Simulation summary

compound & symmetry & case & method & result & experimental value \\
\hline
AuGaSSe & P-6m2 & - & optB88-vdW & density of states within about 0.2 eV of the Fermi energy 0.361 states/eV per atom & - \\
WZrC2 & R-3m & on the lattice of WTiC2 & DFT-LDA & average nearest-neighbor distance ⟨d_NN⟩ 2.124 angstrom; average distance from the Zr site to its 6 nearest neighbors 2.191 angstrom & - \\
cubic K2SeBr6 & Fm-3m & - & PBE+D3(BJ) & V/N 31.2 A^3/atom & volume = 30.91 Å³/atom (diffraction) \\
orthorhombic W3CrC2N2 & No. 42 & - & SevenNet-0 (machine-learned potential) & lowest ω_opt(Γ) (< 0 if imaginary) 52.15 cm^-1 & - \\